- Se4Ti11 [C2/m]: DFT (r2SCAN) volume 16.6 Å3/atom
- LiCrSi2O6 [P21/c]: r2SCAN+U volume 10.1 Å3/atom [lab value: LiCrSi2O6 (C2/c): volume = 10.15 Å³/atom (335 K, diffraction)]
- CsF6NaPu [P-31c]: r2SCAN+U volume 22.2 Å3/atom
- Al2LuNi [Cmcm]: DFT (r2SCAN) volume 16.7 Å3/atom
- Al5La6Zn [Cmmm]: DFT (r2SCAN) volume 27.6 Å3/atom
- Cu2FeInSe4 [I-42m]: DFT (r2SCAN) volume 22.9 Å3/atom
- ZnInAlTe4 [I-4]: r2SCAN+rVV10 volume 31.8 Å3/atom
- CoGeIrO6 [P-31c]: r2SCAN+U volume 10.4 Å3/atom
- Al4Cu7Mn [P-1]: DFT (r2SCAN) volume 12.7 Å3/atom
- KGeWO5 [C2/c]: r2SCAN+U volume 13.6 Å3/atom
- Ba3In2Te6 [C2/c]: r2SCAN+rVV10 volume 38.6 Å3/atom
- CaPdSi [Imm2]: DFT (r2SCAN) volume 19.0 Å3/atom
- AlScZr2 [P4/mmm]: DFT (r2SCAN) volume 21.0 Å3/atom
- CaF8Y2 [P4/mmm]: DFT (r2SCAN) volume 14.4 Å3/atom
- Ni2O5P [I41/amd]: r2SCAN+U volume 10.4 Å3/atom
- Ag2ZnFeF7 [Imma]: r2SCAN+U volume 13.4 Å3/atom
- γ-AlCe3: DFT (r2SCAN) volume 26.4 Å3/atom [lab value: volume = 28.43 Å³/atom (diffraction)]
- hP6-B2W: DFT (r2SCAN) volume 9.5 Å3/atom [lab value: B2W (P6/mmm): volume = 8.03 Å³/atom (diffraction)]
- Cl3CoCu [C2/m]: r2SCAN+U+rVV10 volume 22.7 Å3/atom
- B6La5Mn2 [R-3m]: DFT (r2SCAN) volume 17.8 Å3/atom
- GaRhTi [P63/mmc]: DFT (r2SCAN) volume 14.5 Å3/atom
- CaZrNbIr2 [I-4m2]: DFT (r2SCAN) volume 21.4 Å3/atom
- Ba2S6ScTi [R-3m]: DFT (r2SCAN) volume 24.0 Å3/atom
- FeRh5Ti4 [P4/mmm]: DFT (r2SCAN) volume 14.4 Å3/atom
- BSi6Y10 [P-31m]: DFT (r2SCAN) volume 23.8 Å3/atom
- P2Pt7Sc [I4/mmm]: DFT (r2SCAN) volume 15.6 Å3/atom
- Cu4MnPd [C2/m]: DFT (r2SCAN) volume 12.6 Å3/atom
- CaO8PuSe2 [P-1]: DFT (r2SCAN) volume 15.4 Å3/atom
- MnO9P3 [Cc]: r2SCAN+U volume 13.9 Å3/atom [lab value: MnO9P3 (Pccn): volume = 12.66 Å³/atom (diffraction)]
- BaIn4Pd2 [Pnma]: DFT (r2SCAN) volume 24.5 Å3/atom
- As2PdSc6Se3 [C2/m]: DFT (r2SCAN) volume 20.4 Å3/atom
- BaInO5Ta [C2/c]: DFT (r2SCAN) volume 15.7 Å3/atom